{"compound": "In2PS", "space_group": "Amm2", "method": "r²SCAN", "volume [Å³ per atom]": 27.8}
{"compound": "U2Ti3Si4", "space_group": "P2_1/c", "method": "r²SCAN", "volume [Å³ per atom]": 17.7, "expt.": "volume 17.27 Å³/atom (diffraction)"}
{"compound": "Ac3BiTe6", "space_group": "R-3c", "method": "r²SCAN+rVV10", "volume [Å³ per atom]": 36.3}
{"compound": "Bi2InO4Cl", "space_group": "P4/mmm", "method": "r²SCAN", "volume [Å³ per atom]": 16.2}
{"compound": "Ta3Cl7", "space_group": "Cmce", "method": "r²SCAN", "volume [Å³ per atom]": 23.6}
{"compound": "TlLuSI2", "space_group": "Pnma", "method": "GGA-PBE", "volume [Å³ per atom]": 35.7}
{"compound": "Li3SbS4", "space_group": "I-42m", "method": "HSE", "volume [Å³ per atom]": 21.8}
{"compound": "MgCd2TeO6", "space_group": "R3", "method": "HSEsol", "volume [Å³ per atom]": 11.4}
{"compound": "La2Co3Te", "space_group": "R-3m", "method": "r²SCAN", "volume [Å³ per atom]": 24.9}
{"compound": "NiGeSi2", "space_group": "R-3m", "method": "GGA-PBE", "volume [Å³ per atom]": 16.8}
{"compound": "WReB", "space_group": "P4/mbm", "method": "r²SCAN", "volume [Å³ per atom]": 11.9}
{"compound": "CaMn2N2", "space_group": "P-3m1", "method": "r²SCAN", "volume [Å³ per atom]": 12.6}